Within GFN1-xTB (tight binding), Ge5Si3 (R3m) is found to have an average volume per atom of 23.5 Å³ per atom. Within LDA, AlB<sub>3</sub>N<sub>4</sub> (Imm2, orthorhombic) is found to have an average volume per atom of 10.0 Å³ per atom. Within r²SCAN, ScAl<sub>3</sub>O<sub>6</sub> (R3, rhombohedral) is found to have an average volume per atom of 9.2 Å³ per atom. Ba<sub>2</sub>PTaO<sub>6</sub> (P4/mmm, tetragonal) was studied in r²SCAN, where its average volume per atom equals 13.6 Å³ per atom. Sn2Pb3Si3 (Pm) was studied in PBE (remark: doubtful: it relaxed to a cell whose proportions differ from the given one's by over 8%), where its average volume per atom equals 31.6 Å³ per atom. ZrTiO4 (P-4m2) (at 5 GPa) was studied in rigid-ion Morse (force field), where its average volume per atom equals 10.8 Å³ per atom. Mg2SSe (P-4m2) was studied in PBEsol, where its average volume per atom equals 24.3 Å³ per atom. HfZrTi2Se8 (Pmm2) (+1% biaxial strain in the (001) plane) was studied in CHGNet 0.3.0 (machine-learned potential), where its average volume per atom equals 25.1 Å³ per atom. Within CHGNet 0.3.0 (machine-learned potential), Ta<sub>3</sub>S<sub>2</sub> (Aem2, orthorhombic) (biaxial ε<sub>∥</sub> = -1.5%, (100) plane) is found to have an average volume per atom of 18.2 Å³ per atom. When unstrained Ta3S2 (Aem2) is measured, the volume is 18.05 Å³/atom (diffraction). La<sub>2</sub>NiAlO<sub>6</sub> (P4/mmm, tetragonal) was studied in PBE, where its average volume per atom equals 11.2 Å³ per atom. Within r²SCAN, SrAl<sub>2</sub>Si<sub>2</sub> (P-3m1, trigonal) is found to have an average volume per atom of 22.6 Å³ per atom. Within PBE, grattarolaite (Fe<sub>3</sub>PO<sub>7</sub>) (biaxial ε<sub>∥</sub> = +1.2%, (0001) plane) (remark: not the ground state) is found to have an average volume per atom of 12.5 Å³ per atom. Measurements on unstrained Fe3PO7 (R3m) find a volume of 11.54 Å³/atom (diffraction). SnGeO<sub>2</sub> (P4/nmm, tetragonal) (biaxial ε<sub>∥</sub> = -1.5%, (001) plane) was studied in rev-vdW-DF2, where its average volume per atom equals 15.7 Å³ per atom. Within PET-OMat-S (machine-learned potential), ZrVTe<sub>8</sub> (P422, tetragonal) is found to have an average volume per atom of 30.9 Å³ per atom. Within vdW-DF, Cd2SSe (R3m) (+1% biaxial strain in the (0001) plane) is found to have an average volume per atom of 30.1 Å³ per atom. GdIrC<sub>4</sub> (Pbam, orthorhombic) was studied in PBE+U, where its average volume per atom equals 13.7 Å³ per atom. Within MACE-MPA-0+D3(BJ) (machine-learned potential), beta-lithium gallium oxide (ε_[010] = -1.5%, uniaxial) is found to have an average volume per atom of 10.8 Å³ per atom. In the lab, unstrained LiGaO2 (Pna21) shows a volume of 10.75 Å³/atom (diffraction). gamma-tellurium(IV) oxide was studied in PBE, where its average volume per atom equals 16.8 Å³ per atom. Experiment gives it a volume of 15.23 Å³/atom (diffraction). Within MACE-MPA-0 (machine-learned potential), In<sub>3</sub>AlP<sub>4</sub> (Cm, monoclinic) is found to have an average volume per atom of 25.0 Å³ per atom. Within rev-vdW-DF2, FeTaS4 (P-6m2) (+3% biaxial strain in the (0001) plane) is found to have an average volume per atom of 18.5 Å³ per atom. TaSnS<sub>2</sub> (P6<sub>3</sub>/mmc, hexagonal) was studied in PET-MAD-S 1.6 (machine-learned potential), where its average volume per atom equals 21.1 Å³ per atom. Measurements on it find a volume of 20.49 Å³/atom (diffraction). TiNiSi<sub>4</sub> (R-3m, rhombohedral) (ε_[1-100] = -1.5%, uniaxial) was studied in PBEsol, where its average volume per atom equals 14.4 Å³ per atom. lithium nitride hydride (I4<sub>1</sub>/a, tetragonal) (biaxial ε<sub>∥</sub> = +2%, (100) plane) was studied in r²SCAN, where its average volume per atom equals 9.8 Å³ per atom. Experimentally, unstrained Li4NH (I41/a) has a volume of 9.79 Å³/atom (293 K, diffraction). Within PBE+D3(BJ), MoSSe (P63mc) (+2.25% biaxial strain in the (0001) plane) is found to have an average volume per atom of 19.1 Å³ per atom.